DFT results

tetragonal MnP4 in I4/mmm, Immm starting geometry
functional: GGA-PBE
remark: not the ground state
average volume per atom: 15.4 Å3/atom
lab value: MnP4 (P-1): volume = 14.61 Å³/atom (diffraction)

orthorhombic Pd3Co5Fe8 in Cmm2, (001) in-plane biaxial strain of -1.5%
functional: GGA-PBE
electronic density of states near the Fermi level (within about 0.4 eV): 0.822 states/eV per atom
spin polarization near the Fermi level: -59.04 %
highest spin magnetic moment among all atomic sites: 2.849 μB
total energy per atom referenced to zero strain: 5.176 meV/atom
mean in-plane stress σ∥ (positive = tensile): -4.156 GPa

monoclinic Sc2Sb2S3Te3 in Cm
functional: GGA-PBE
remark: doubtful: it includes the strain energy of another functional's geometry
E_f: -0.85 eV per atom

ZrHf3O8 in C222
functional: GGA-PBE
remark: doubtful: it includes the strain energy of another functional's geometry
E_f: -3.54 eV per atom